Within SOGGA11, tetragonal As4In5P (I-4m2) (-1.2% (001) biaxial strain) is found to have a cell volume per atom of 28.2 A^3/atom. tetragonal Al2CuLiTe4 (I-4) was studied in r²SCAN, where its cell volume per atom equals 28.5 A^3/atom. Within PBEsol+U, tetragonal Ca2O4Ti (I4/mmm) is found to have a cell volume per atom of 12.4 A^3/atom. Within TM, NbPt2Al3 (P4/mmm) is found to have a cell volume per atom of 15.0 A^3/atom. Sc3SnO (Pm-3m) was studied in SCAN, where its cell volume per atom equals 17.4 A^3/atom. trigonal AlIr2Sn2 (P-3m1) was studied in PBEsol, where its cell volume per atom equals 18.0 A^3/atom. Within PBEsol, orthorhombic Al3NP2 (Imm2) (at p = 10 GPa) is found to have a cell volume per atom of 15.2 A^3/atom. Within PET-OMat-S+D3(BJ) (machine-learned potential), BaAg2HfS4 (I222) is found to have a cell volume per atom of 24.4 A^3/atom. As measured, GaO4P (P3121) has a volume of 12.74 Å³/atom (293 K, diffraction). CrVO4-type GaO4P was studied in PBEsol, where its cell volume per atom equals 10.4 A^3/atom. Within PET-OMat-S (machine-learned potential), tetragonal Al2Ni3PdTi2 (P-4m2) is found to have a cell volume per atom of 13.4 A^3/atom. Within HSE12, K2Li2SnSe4 (C2/m) is found to have a cell volume per atom of 24.8 A^3/atom. Within HSE06, tetragonal Ag2Se4Zn (I41/a) is found to have a cell volume per atom of 21.9 A^3/atom. Within r²SCAN, monoclinic CuGa3In2O6 (C2/m) is found to have a cell volume per atom of 12.1 A^3/atom. Within vdW-DF2, cubic Al2PtRu (Fm-3m) is found to have a cell volume per atom of 14.7 A^3/atom. Within SevenNet-0 (machine-learned potential), CdPbS2 (P4/mmm) is found to have a cell volume per atom of 24.1 A^3/atom. Within r²SCAN, orthorhombic PtRuY2Zn (Imm2) is found to have a cell volume per atom of 20.1 A^3/atom. Within vdW-DF2, monoclinic BaO9Si4 (C2) is found to have a cell volume per atom of 12.1 A^3/atom. tetragonal NiRh2Zr (P4/mmm) was studied in PBEsol, where its cell volume per atom equals 14.2 A^3/atom. Within HSEsol, cubic BiCdNa (F-43m) is found to have a cell volume per atom of 29.0 A^3/atom. Within LDA, rhombohedral GeSb2Te4 (R3m) (+2% (0001) biaxial strain) is found to have a cell volume per atom of 31.0 A^3/atom. rhombohedral AlFe2Ni2 (R-3m) was studied in r²SCAN, where its cell volume per atom equals 11.6 A^3/atom. cubic Ru2TaZr (Fm-3m) was studied in AM05, where its cell volume per atom equals 16.1 A^3/atom. Within r²SCAN, triclinic InSb2Se (P-1) is found to have a cell volume per atom of 34.7 A^3/atom. Within r2SCAN+D3(BJ), tetragonal GeMgN4Sc2 (I-42m) is found to have a cell volume per atom of 13.0 A^3/atom.